First-principles data

## Ni5Au2Sb (I4/mmm, #139)
DFT-r2SCAN results
volume: 13.3 Å³ per atom

## Pd6NiAu (P4/mmm), spins ferromagnetic
DFT-r2SCAN results
volume: 14.9 Å³ per atom

## rutile vanadium dioxide (P4_2/mnm, #136), spins parallel
DFT-r2SCAN results
volume: 9.8 Å³ per atom
observed: VO2 (P42/mnm): volume 9.77 Å³/atom (diffraction)

## KNa2P (Pmmn, #59)
DFT-PBEsol results
volume: 27.5 Å³ per atom

## BaSrNi2Zn2Ge4 (C222, #21), at 4 GPa
DFT-HSE06 results
volume: 18.5 Å³ per atom

## tetragonal Nb4N3
DFT-PBEsol results
volume: 11.6 Å³ per atom

## Ta2SnS4Te2 (P3m1)
rev-vdW-DF2 results
volume: 22.8 Å³ per atom

## La2PbI2 (R-3m, #166), +1% biaxial strain in the (001) plane
r2SCAN+D3(BJ) results
volume: 41.0 Å³ per atom